compound	symmetry	case	measured	method	result
orthorhombic Ni9Fe2Mn	Cmmm	under biaxial strain of -1.5% in the (001) plane, other dimensions fixed	-	GGA-PBEsol	magnetic moment per atom 1.18 μB per atom
CdSnO3	C2/m	-	-	MACE-MPA-0 (machine-learned potential)	volume 14.1 Å3/atom
zinc-blende Si0.5Ge0.5	-	-	-	GGA-PBEsol	GH 57.50 GPa; Hill Young's modulus EH 139.5 GPa; energy per atom referenced to the I-4m2 structure 0.00 meV per atom
rhombohedral KNbO3	R3m	+2% uniaxial strain along [0001], other dimensions held	-	GGA-PBE	E_strained − E_unstrained 2.709 meV per atom; uniaxial stress (tension positive) 3.509 GPa
hexagonal Al2NP	P-6m2	-	-	PET-MAD-S 1.6+D3(BJ) (machine-learned potential)	volume 16.5 Å3/atom
TbCoSi	Pnma	-	-	GGA-PBE	volume 16.7 Å3/atom
CaF2-type cobalt disilicide	-	-	volume = 12.87 Å³/atom (diffraction)	GGA-PBE	volume 12.8 Å3/atom
rock-salt NaF	Fm-3m	-1% biaxial strain in the (001) plane	-	MACE-MPA-0 (machine-learned potential)	E_strained − E_unstrained 0.731 meV per atom; average in-plane stress (tensile positive) -0.893 GPa